DFT results

* Ti3CN2 (P-3m1, #164), (0001) in-plane biaxial strain of +1.5%: GFN1-xTB (tight binding) elastic strain energy 5.811 meV atom⁻¹, ⟨σ_∥⟩ (tension positive) 6.199 GPa
* Mo4Nb2N3 (C2/m): MACE-MPA-0 (machine-learned potential) V/N 12.7 Å³ per atom
* PbSrTi2O6 (P4/mmm): revTPSS harmonic average of the effective mass of holes over crystal directions 0.488 m0
* SnSSe (P3m1, #156): PBE0@PBE calculated bandgap 1.91 eV [measured: SnSSe (alloy, P-3m1): band gap 1.59 eV (nanostructure, diffuse reflectance)]
* LiNbS3 (R3c, #161), (0001) in-plane biaxial strain of -3%: DFT (r2SCAN) electron band mass 0.88 m0
* Cr2SO6 (P42/mnm): PBE+U maximum spin magnetic moment on a single atom 2.850 μB
* Cu2AuIn2 (P3m1), +2% biaxial strain in the (10-10) plane: DFT (PBEsol) N(E) within ~0.2 eV of E_F 0.253 states/eV per atom, elastic strain energy 6.586 meV atom⁻¹, ⟨σ_∥⟩ (tension positive) 3.049 GPa
* face-centered cubic palladium, under an applied pressure of 7.5 GPa: DFT (PBEsol) length of lattice vector a 3.830 Å, mass per unit volume 12.58 g/cm³, mean nearest-neighbour distance 2.708 Å, shortest Pd–X distance (X in the first shell) 2.708 Å, maximum first-shell bond length around palladium 2.708 Å, relative volume variation -3.299 % [measured: Pd (cubic, Fm-3m) at ambient pressure: density 12.02 g/cm³ (293 K); Pd (fcc, Fm-3m) at ambient pressure: a = 3.89 Å (298 K)]
* W3Mo2N5 (Amm2, #38), (100) in-plane biaxial strain of -0.8%: DFT (PBEsol) V/N 9.9 Å³ per atom
* Hf4AgZnAl6 (C2/m, #12), under +4.5% shear between [010] and [100]: PBE+rVV10L N(E) within ~0.4 eV of E_F 0.562 states/eV per atom
* ZnAl2O4 spinel (Fd-3m), +1.5% biaxial strain in the (001) plane: GLLB-SC (remark: doubtful) harmonic average of the effective mass of holes over crystal directions 1.008 m0
* RbLiTa2O6 (R32, #155), under an applied pressure of 10 GPa: PBE0@PBE calculated bandgap 5.01 eV
* MoHg6 (Fm-3m, #225): PET-OMat-S (machine-learned potential) ΔH_f 0.26 eV per atom
* ilmenite CdTiO3 (R-3): rev-vdW-DF2 (remark: doubtful) harmonic average of the effective mass of holes over crystal directions 1.449 m0
* rhombohedral lanthanum ferrite, under an applied pressure of 6 GPa: hybrid DFT (HSE06) (remark: doubtful: the step to a band edge, which was taken from another method's bands, may not hold here) calculated bandgap 3.41 eV
* YHf2Nb (Pmm2): optB88-vdW calculated bandgap 0.00 eV